Computed values

r2SCAN meta-GGA run on La5O2NS4 [C2/m] finished: N 2p orbital occupancy per atom = 3.9, barycentre of the filled part of the N 2p band referenced to the valence band edge Ev = -0.92 eV, S 3p orbital occupancy per atom = 4.7, barycentre of the filled part of the S 3p band referenced to the valence band edge Ev = -2.15 eV
HSE06 hybrid DFT run on Na3YSc2Se6 [C2/m] finished: theoretical minimum vertical gap between the valence and conduction bands = 2.97 eV, theoretical SOC-corrected band gap = 2.22 eV, theoretical smallest direct gap including spin–orbit coupling (SOC) = 2.93 eV
r2SCAN+rVV10 shifted to the HSE06 gap run on GdAt2Br [C2/m] finished: E_onset (direct absorption, α = 1/μm) = 3.36 eV, theoretical absorption onset energy minus bandgap = 0.27 eV, E_onset (direct absorption, α = 10/μm) = 4.27 eV, direct-transition absorption coefficient α(589 nm) = 0.00 per μm, ideal solar conversion efficiency of a 0.5 micron thick PV cell without phonon-assisted absorption = 1.9 %
r2SCAN meta-GGA run on Sr4GaBi [C2/c] finished: dNN(Sr–Ga) = 3.29 Å, dNN(Sr–Bi) = 3.49 Å
r2SCAN meta-GGA run on NiRh7 [Fm-3m] (remark: metallic, and in good metals electrons carry most of the heat) finished: Pugh's ductility index (B/G) = 1.80, longitudinal sound velocity = 6.22 km/s, transverse sound velocity = 3.52 km/s, average acoustic velocity = 3.91 km/s, ΘD = 489 K, minimum lattice thermal conductivity = 1.3 W/mK
r2SCAN+rVV10 run on BaPbSn2Te4 [P2/m] finished: theoretical smallest direct gap including spin–orbit coupling (SOC) = 0.30 eV
r2SCAN+rVV10 run on Ba4ZnIn [P4/mmm] finished: ε2^inter(0.5 eV) = 51, ε2^inter(0.75 eV) = 31, ε2^inter(1 eV) = 24, ε2^inter(1.25 eV) = 20, ε2^inter(1.5 eV) = 15, ε2^inter(2 eV) = 10
r2SCAN+U run on BaGeMoO5 [C2/c] finished: Ge quadrupolar coupling magnitude = 7.08 MHz, highest pure quadrupole resonance frequency of germanium = 1.18 MHz, molybdenum electric field gradient (Vzz) = 13.1 ×10²¹ V/m², EFG asymmetry (Mo) = 1, Mo quadrupolar coupling magnitude = 6.96 MHz, highest pure quadrupole resonance frequency of molybdenum = 1.84 MHz
HSE06 hybrid DFT run on C13H10CrO5 [P-1] finished: theoretical energy band gap = 3.19 eV
r2SCAN meta-GGA run on TaMo2Cr [F-43m] finished: ε2^inter(3 eV) = 26, ε2^inter(5 eV) = 16
r2SCAN+U run on Pu2(SO4)3 [C2/c] finished: E_above_hull = 0.0 meV per atom, ρ_calc = 4.09 g/cc
r2SCAN meta-GGA run on KAcPdO3 [C2/m] finished: hole effective mass along the b axis = 1.3 m_0, hole mass 2° off the c-axis = 9.6 m_0
r2SCAN meta-GGA run on Sc6As5S [C2/m] finished: 450 nm reflectance = 39 %, 550 nm reflectance = 40 %, 633 nm reflectance = 39 %, 650 nm reflectance = 38 %
r2SCAN meta-GGA run on Ca6AuIn3 [P21/m] finished: average volume per atom = 29.2 Å^3/atom
r2SCAN meta-GGA run on Mn2GaAl [P4/mmm] finished: wavelength of the reflectance dip = 410 nm, reflectivity at the dip = 45 %
r2SCAN+rVV10 run on SrGdAuTe3 [Cmcm] finished: barycentre of the filled part of the Te 5s band referenced to the valence band edge Ev = -11.24 eV, Te 5p orbital occupancy per atom = 4.8, barycentre of the filled part of the Te 5p band referenced to the valence band edge Ev = -2.67 eV
r2SCAN meta-GGA run on melilite-type Ca2BeSi2O7 finished: Be quadrupolar coupling magnitude = 0.178 MHz, highest pure quadrupole resonance frequency of beryllium = 0.089 MHz, silicon electric field gradient (Vzz) = 3.67 ×10²¹ V/m², EFG asymmetry (Si) = 0.52
r2SCAN meta-GGA run on ZrRu2IrB [P4/mmm] finished: theoretical energy band gap = 0.00 eV
r2SCAN+rVV10 shifted to the HSE06 gap run on Rb2PtCl6 [Fm-3m] finished: static refractive index n(0) = 1.91, ion-clamped dielectric constant = 3.65, RI at 589 nm = 1.98, Abbe coefficient = 18, E_onset (direct absorption, α = 1/μm) = 3.64 eV, theoretical absorption onset energy minus bandgap = 0.48 eV [measured: refractive index 1.817 (powder, at 589 nm, grain immersion in white light)]
r2SCAN meta-GGA run on Hf2Ga3 [P4/m] finished: density of electronic states at εF = 0.45 per eV per atom
r2SCAN+U run on CsK2CeF6 [R3] finished: mean Cs Bader volume = 37.9 Å3, mean K Bader volume = 20.2 Å3, mean Ce Bader volume = 19.3 Å3, mean F Bader volume = 19.2 Å3
r2SCAN+rVV10 run on Ba2Mg2Sb2O [P63/mmc] finished: E_above_hull = 78 meV per atom, cohesive energy = 3.98 eV atom⁻¹, ρ_calc = 4.89 g/cc, ΔHf (incl. SOC) = -1.618 eV atom⁻¹
r2SCAN meta-GGA run on EuSiN2 [I-42d] finished: formation enthalpy = -1.34 eV atom⁻¹
r2SCAN+rVV10 run on Cr2TaSe6 [C2/m] finished: ρλ along the worst axis = 109 ×10⁻¹⁶ Ω m², current spin polarisation P = 4 %